| compound | symmetry | system | functional | remark | result | observed |
|---|---|---|---|---|---|---|
| Sc5GaN6 (scandium gallium nitride) | C2/m | - | PBEsol | - | lowest optical phonon at the zone centre (negative if imaginary) 97.74 cm⁻¹ | - |
| CuP2 (copper diphosphide) | P21/c | +1% biaxial strain parallel to (010) | PBE | doubtful | mean in-plane stress, positive in tension 1.405 GPa | - |
| hexagonal gadolinium(III) oxide | P-3m1 | - | PBEsol | without LO-TO splitting | highest zone-center phonon 473 cm-1 | Gd2O3 (Ia-3): highest zone-centre phonon 569 cm⁻¹ (powder, Raman) |
| SnSi2Ge3 | Cm | Imm2 configuration | PBE | - | volume 24.4 Å³/atom | - |
| AlB3As4 | P-6m2 | - | PBE+D3(BJ) | doubtful | lattice constant c 13.99 Å | - |
| CoNiGeSi | Pmm2 | -3% biaxial strain in the (100) plane, other dimensions held | r²SCAN | - | mean distance to the nearest neighbour 2.282 Å; shortest distance from Co to its first shell of neighbours 2.302 Å; longest distance from Co to its first shell of neighbours 2.963 Å | - |
| Ga2TeSe | P-6m2 | - | PBE+D3(BJ) | - | lattice constant a 3.937 Å; lattice constant c 16.11 Å; density 5.314 g/cm³; mean distance to the nearest neighbour 2.512 Å; shortest distance from Ga to its first shell of neighbours 2.430 Å; longest distance from Ga to its first shell of neighbours 2.641 Å | - |
| Rh-Ni compound RhNi4 | R-3m | - | PET-OMat-S (machine-learned potential) | - | formation energy 0.05 eV/atom | - |